Simulation summary

NaCl-type NaI was studied in PET-OMAD-S+D3(BJ) (machine-learned potential), where its volume per atom equals 31 Å^3/atom. Experimentally, NaI (Fm-3m) has a volume of 33.90 Å³/atom (diffraction).
Within PBE+U, Ag₂CrTa₆O₁₈ [C2/m] is found to have a volume per atom of 15 Å^3/atom.
AlB₅N₃P₃ [Cm] was studied in r2SCAN, where its calculated minimum direct band gap equals 1.350 eV.
Sb2SSe2 [P3m1] (at 3 GPa) was studied in LAK, where its calculated band gap Eg equals 0.4 eV. In experiments on Sb2SSe2 (alloy, Pnma), the band gap is 1.25 eV (nanostructure, optical absorption).
GeSi2O6 [C2] (-0.5% biaxial strain in the (001) plane) was studied in PBE, where its volume per atom equals 14 Å^3/atom.
Within PBE, MnFe₂PdNi₈ [P4mm] is found to have a calculated band gap Eg of 0.0 eV.
K2CuV2O7 [P-421m] was studied in PBE+U, where its formation energy per atom equals -2.2 eV/atom.
Within LDA, SnC [P3m1] is found to have a volume per atom of 16 Å^3/atom.
A two-dimensional (2D) nanosheet of Hf₂TiSe₃Te₃ (ε_biax = +1.5% in plane) was studied in PBE, where its total energy per atom referenced to zero strain equals 3.238 meV/atom and its average in-plane stress σ2D (+ tensile, − compressive) equals 0.879 N/m.
Ti₄CN₃ [Cmmm] (+2.4% strain applied along the [001] axis) was studied in LDA, where its density of states N(E) averaged over approximately EF ± 0.2 eV equals 0.384 states/eV per atom.
KAgSnF₆ [F4̄3m] was studied in PBE+D3(BJ) (remark: without LO-TO splitting), where its ω_max(Γ) equals 512 1/cm.
ordered Hf₀.₂₅Zr₀.₇₅N [Pm3̄m] was studied in SevenNet-0 (machine-learned potential) (remark: without LO-TO splitting), where its ω_max(Γ) equals 358 1/cm.